compound  symmetry  case  theory  remark  result  experiment
Na$_{6}$TlBi  R$\bar{3}$m  -  GGA-PBEsol  -  density of electronic states g(E) within roughly 0.4 eV on either side of the Fermi level 0.383 states/eV per atom  -
B2 NiAl  Pm-3m  (110) surface, 4.1 Å film  GGA-PBE  -  density of electronic states g(E) within roughly 0.2 eV on either side of the Fermi level 0.741 states/eV per atom  -
W$_{4}$SeS$_{7}$  R3m  2D form, 2 ML  r²SCAN  doubtful  electron affinity (EA) 4.07 eV  -
HfSi$_{4}$C$_{5}$  I$\bar{4}$  (100) facet, 10.6 Å thick layer  r²SCANh  doubtful: the step to a band edge, which was taken from another method's bands, may not hold here  IP 5.38 eV  -
corundum-type diindium trioxide  -  substitutional cadmium on the indium site ($\mathrm{Cd_{In}}$), sublattice concentration 1/12  GGA-PBEsol  -  total magnetic moment per cell 1 Bohr magnetons; maximum atom-resolved spin moment 0.097 Bohr magnetons  -
TaWMo$_{2}$  Fm$\bar{3}$m  (110) facet, 6.7 Å thick layer  r²SCAN+SOC  -  density of electronic states g(E) within roughly 0.2 eV on either side of the Fermi level 0.941 states/eV per atom  -
Mg$_{3}$Zn$_{2}$CdTe$_{6}$  P31m  (10$\bar{1}$0) facet, 13.4 Å thick layer  GGA-PBEsol  -  surface energy per unit area 0.30 J m⁻²  -
NbV  Cmmm  (100) surface, 9.6 Å film  GGA-PBE  -  density of electronic states g(E) within roughly 0.2 eV on either side of the Fermi level 1.136 states/eV per atom  -
4H-stannic sulfide  -  2D form, 3 ML  optB86b-vdW  -  electron affinity (EA) 5.52 eV  SnS2 (P-3m1): electron affinity = 4.16 eV (single crystal, 300 K, slight surface contamination, possible band bending, XPS and IPES)
α-titanous chloride  -  2D form, 1-layer-thick film  optB88-vdW  -  calculated electronic band gap 0.00 eV  -
Ta$_{2}$W$_{3}$Mo  Cmm2  -  PET-OMat-S (machine-learned potential)  -  volume per atom 16.7 A^3/atom  -
Fe2P-type barium diiodide  -  -  GGA-PBEsol  -  cell parameter a 9.049 Å; unit-cell parameter c 5.092 Å  a = 9.147, c = 5.173 Å (anti-Fe2P type, powder, high-pressure form)
Na2Ag2SeS  P4mm  -  LDA  -  cell parameter a 4.063 Å; unit-cell parameter c 6.996 Å; mass per unit volume 5.360 g cm⁻³; mean nearest-neighbour distance 2.717 Å; average distance from S to its 9 nearest neighbors 2.791 Å  -
Ni$_{2}$Cu$_{3}$Al$_{5}$  Cm  (010) facet, 8.0 Å thick layer  GGA-PBEsol  -  mean nearest-neighbour distance 2.419 Å; height difference between the highest and lowest nuclei in the film 6.169 Å; shortest nearest-neighbor distance 2.362 Å  -
hexagonal gallium monosulfide  -  -  PET-MAD-S 1.6+D3(BJ) (machine-learned potential)  -  volume per atom 21.4 A^3/atom  volume = 21.57 Å³/atom (diffraction)
Ga2SeS  P-3m1  sheet, 4 layers  vdW-DF-C09  -  IP 5.46 eV  -
WSeTe  Pm  2D form, 2 ML  r²SCAN+D3(BJ)  -  mean nearest-neighbour distance 2.593 Å; thickness between the outermost atoms 10.61 Å; mean interlayer distance 6.904 Å  -
BaPtSi3  I4mm  Sr substituting for Ba, 1 in 5  r²SCAN+SOC  -  density of electronic states g(E) within roughly 0.4 eV on either side of the Fermi level 0.307 states/eV per atom  -
Sc$_{2}$AgAl  Fm$\bar{3}$m  -  LDA  -  volume per atom 18.8 A^3/atom  -
Sr8Pt3Au5As8  Amm2  -  r²SCAN  doubtful: it includes the strain energy of another functional's geometry  formation energy -1.11 eV atom⁻¹  -
PtSTe  P3m1  -  optB88-vdW  -  density of electronic states g(E) within roughly 0.4 eV on either side of the Fermi level 0.247 states/eV per atom  -
SnSi2O6  C2/c  neutral Sn vacancy, 36-atom cell, from the pure elements  SevenNet-l3i5+D3(BJ) (machine-learned potential)  -  ΔE$_{f}$ 11.47 eV  -
scandium orthoaluminate  R3c  (11$\bar{2}$0) facet, 7.6 Å thick layer  GGA-PBEsol  -  surface energy per unit area 1.64 J m⁻²  -
fct iron platinum  -  (110) facet, 7.6 Å thick layer  GGA-PBE  -  E$_{vac}$ − E$_{F}$ 4.97 eV  -